Calculated properties

## TiSn3S8 [P2/m], sheet, 2 layers
rev-vdW-DF2 results
computed Eg (direct): 0.896 eV

## B4P2AsSb [R3m], (11-20) surface, 8.4 Å film
HSE06 results
computed Eg (direct): 1.212 eV

## ScAgTe2O8 [Cmmm], (010) face, 10.7 Å film
HSEsol results
computed Eg (direct): 1.051 eV

## KZnP, (11-20) film, about 10 Å thick (on the ordered crystal's own axes), with Na for the outermost K
r²SCAN results
computed Eg (direct): 1.514 eV

## TeSe [P212121], (001) surface, 11.2 Å film
LDA results
computed Eg (direct): 0.635 eV
experiment: bulk Se0.5Te0.5 (alloy, P3121): optical gap = 0.75 eV (approximate, nominal composition, optical absorption)

## chalcopyrite InGaSb2, (110) face, 6.7 Å film
HSE03 results
computed Eg (direct): 0.875 eV
experiment: bulk Ga0.5In0.5Sb (alloy, F-43m): band gap = 0.34 eV

## LiCaGaF6 [P312], (11-20) face, 5.1 Å film
sX-LDA results
computed Eg (direct): 7.677 eV

## SrSn2Te3 [Immm]
LDA results
computed Eg (direct): 0.845 eV

## PdF4 [Cmce], sheet, 1 layer
HISS results
remark: doubtful
computed Eg (direct): 1.727 eV

## In2Al2NP3 [P3m1], (11-20) face, 5.8 Å film
HSE12s results
computed Eg (direct): 1.982 eV

## AgZnGaSe3 [Cm], (010) surface, 4.0 Å film
N12-SX results
computed Eg (direct): 2.851 eV

## TiBr2 [C2/m], sheet, 1 layer
HSE06+D3 results
computed Eg (direct): 0.759 eV

## MgHgI2 [R-3m], (11-20) face, 10.2 Å film
HSE06 results
computed Eg (direct): 3.376 eV

## Sr2PtH6 [Cmce], (110) surface, 5.1 Å film
GGA-PBEsol results
computed Eg (direct): 2.160 eV

## CdZnSSe [Pm], (010) face, 18.1 Å film
r²SCAN results
computed Eg (direct): 1.918 eV
experiment: Cd0.5Zn0.5S0.5Se0.5 (wurtzite, P63mc): band gap = 2.45 eV (film, 300 K, optical transmission)

## As2Se3 [P-3m1], sheet, 3 layers
HISS results
computed Eg (direct): 1.302 eV
hole effective mass (harmonic mean over directions): 0.407 mₑ
experiment: bulk As2Se3 (phase not stated): smallest direct gap = 2.2 eV (single crystal, optical absorption and photoconduction)

## MgBi2O4 [C2/m]
r2SCAN+D4 results
computed Eg (direct): 3.071 eV

## ZrGeO4 [I4_1/amd], (110) face, 11.9 Å film
HSE06 results
computed Eg (direct): 5.534 eV

## double perovskite LiLa2NbO6, (010) face, 8.6 Å film
HISS results
computed Eg (direct): 5.528 eV

## InGaSe2 [C2/m], sheet, 2 layers
HSE12 results
computed Eg (direct): 2.414 eV

## InGaNAs [Pmc2_1], (110) face, 9.9 Å film
N12 results
computed Eg (direct): 0.802 eV

## wurtzite CdTe [P6_3mc]
PBE0@PBE results
computed Eg (direct): 2.088 eV
experiment: CdTe (P63mc): band gap = 1.47 eV (film, UV-Vis absorption)

## SrB2C2 [P4/mbm], (100) face, 8.1 Å film
HSE06 results
computed Eg (direct): 2.240 eV

## Cd3Zn2S3Se2 [Imm2], (100) face, 4.0 Å film
r2SCAN+rVV10 results
computed Eg (direct): 2.374 eV